Computed values

Task: estimate the r2SCAN meta-GGA result for Ba (space group Im-3m) (at 4.5 GPa).
Answer: average volume per atom 46.4 Å³/atom
Measurements on Ba (Im-3m) at ambient pressure find a volume of 62.50 Å³/atom (5 K, diffraction).

Q: What does DFT (PBEsol) give for B2 ZrRu (space group Pm-3m)?
A: The average volume per atom is 16.9 Å³/atom.
Experiment gives it a volume of 17.21 Å³/atom (diffraction).

Task: estimate the DFT-LDA result for MgTiB4 (space group Pmmm).
Answer: average volume per atom 8.6 Å³/atom

Q: What does DFT (PBEsol) give for cubic ZnTe?
A: The average volume per atom is 27.9 Å³/atom.
In the lab, it shows a volume of 28.08 Å³/atom (diffraction).

Task: estimate the PET-OMAD-S (machine-learned potential) result for RuIr (space group P-6m2).
Answer: average volume per atom 13.7 Å³/atom

Task: estimate the DFT (PBEsol) result for Tl (space group P6_3/mmc) (remark: doubtful).
Answer: average volume per atom 28.6 Å³/atom
In experiments on it, the volume is 28.04 Å³/atom (5 K, diffraction).

Q: What does vdW-DF-cx give for Si5Sn (space group R32)?
A: The average volume per atom is 18.1 Å³/atom.

Task: estimate the r2SCAN+D4 result for CdAs2 (space group I4122).
Answer: average volume per atom 25.0 Å³/atom

Task: estimate the MACE-MPA-0 (machine-learned potential) result for PtCu2 (space group P-3m1).
Answer: average volume per atom 13.5 Å³/atom

Q: What does DFT (PBEsol) give for Zr4CN3 (space group Pm-3m)?
A: The average volume per atom is 12.0 Å³/atom.

Task: estimate the DFT-LDA result for Co2IrAl3 (space group P-3m1).
Answer: average volume per atom 11.7 Å³/atom

Q: What does PET-OMAD-S (machine-learned potential) give for TiAlN2 (space group P4/mmm)?
A: The average volume per atom is 9.0 Å³/atom.